First-principles data

DFT (LDA) predicts that Ca2O6TaTi (#123) (under an applied pressure of 2.5 GPa) has a volume per atom of 11.6 Å^3/atom.
DFT-PBE gives AlB3P4 (#215) a volume per atom of 14.0 Å^3/atom.
DFT-r2SCAN predicts that AuCuSn2 (#58) has a volume per atom of 20.9 Å^3/atom.
DFT-r2SCAN gives FeP2S4 (#62) (under an applied pressure of 3 GPa) (remark: doubtful) a volume per atom of 16.7 Å^3/atom.
DFT (LDA) predicts that As2HgNa4 (#166) has a volume per atom of 26.5 Å^3/atom.
SevenNet-0 (machine-learned potential) gives BaAl2HfO6 (I-42m) a volume per atom of 11.0 Å^3/atom.
rev-vdW-DF2 gives ordered Sn0.5Ge0.5Se0.5Te0.5 (#6) a volume per atom of 27.8 Å^3/atom.
DFT-r2SCAN gives ordered W0.75Mo0.25O3 (#25) (-1.5% [010] uniaxial strain) a volume per atom of 13.9 Å^3/atom.
DFT-PBEsol gives Mo3Sb7 (Im-3m) (+1.5% uniaxial strain along [111]) a volume per atom of 21.9 Å^3/atom.
SCAN gives ordered MgSe0.5Te0.5 (#160) a volume per atom of 29.6 Å^3/atom.
PET-OMat-S (machine-learned potential) predicts that zincblende AlAs (#216) (under biaxial strain of +2.25% in the (001) plane) has a volume per atom of 24.1 Å^3/atom. Experiment gives unstrained AlAs (F-43m) a volume of 22.67 Å³/atom (diffraction).
PET-OMat-S+D3(BJ) (machine-learned potential) predicts that ordered Sc0.5In0.5N (#156) (under biaxial strain of -1.5% in the (0001) plane) has a volume per atom of 14.7 Å^3/atom.
DFT-r2SCAN predicts that ordered InGa0.5Al0.5S3 (#187) (under an applied pressure of 1.5 GPa) has a volume per atom of 20.6 Å^3/atom.
DFT-PBE gives Ba2O6SnTi (#25) (under biaxial strain of +1% in the (001) plane) a volume per atom of 14.1 Å^3/atom.
DFT-r2SCAN predicts that ordered HfTa1.5Nb0.5C3 (#6) (under biaxial strain of -2% in the (001) plane) has a volume per atom of 11.2 Å^3/atom.
rVV10 gives CdSe2Sn (#187) a volume per atom of 34.6 Å^3/atom.
PET-OMat-S (machine-learned potential) predicts that Al3Pt (#123) has a volume per atom of 15.6 Å^3/atom.
DFT-r2SCAN predicts that PdPtSi2 (#6) has a volume per atom of 15.0 Å^3/atom.
DFT (LDA) gives AuBiInPd (#216) a volume per atom of 20.2 Å^3/atom.
DFT-r2SCAN predicts that CaIn2 (#194) (under biaxial strain of +1.2% in the (0001) plane) has a volume per atom of 27.6 Å^3/atom.
rev-vdW-DF2 predicts that Al3NiW (#107) (under an applied pressure of 2.5 GPa) has a volume per atom of 13.8 Å^3/atom.
DFT-r2SCAN predicts that AsTaO4 (Cmmm) has a volume per atom of 12.1 Å^3/atom.
DFT-r2SCAN predicts that Sn3C5 (P-43m) has a volume per atom of 13.0 Å^3/atom.
PET-MAD-S 1.6 (machine-learned potential) gives In3GaP4 (Amm2) (+1.5% biaxial strain in the (001) plane) a volume per atom of 24.6 Å^3/atom.
MACE-MPA-0 (machine-learned potential) predicts that Ni3O6S (#146) (under biaxial strain of +1.5% in the (0001) plane) (remark: not the ground state) has a volume per atom of 9.6 Å^3/atom.
PBEsol+U predicts that NdS (Fm-3m) (-1.2% uniaxial strain along [001]) (remark: doubtful: the cell isn't fully relaxed) has a volume per atom of 22.6 Å^3/atom. In experiments on unstrained NdS (Fm-3m), the volume is 22.92 Å³/atom (diffraction).
optB88-vdW predicts that Ba2HfO4 (I4/mmm) has a volume per atom of 17.0 Å^3/atom.
DFT-PBE gives ordered Li2Sn0.5Si0.5P2 (#38) (under an applied pressure of 6 GPa) a volume per atom of 16.6 Å^3/atom.
PET-OMat-S (machine-learned potential) predicts that C3Ge3Si5Sn (#156) has a volume per atom of 15.6 Å^3/atom.
DFT-PBEsol gives Ir2NiPdSi4 (#6) a volume per atom of 13.7 Å^3/atom.
DFT-PBE gives Al2CoCu2Ti (#38) a volume per atom of 13.3 Å^3/atom.
DFT-PBEsol gives AgCo2Cu3Sb2 (#160) a volume per atom of 15.0 Å^3/atom.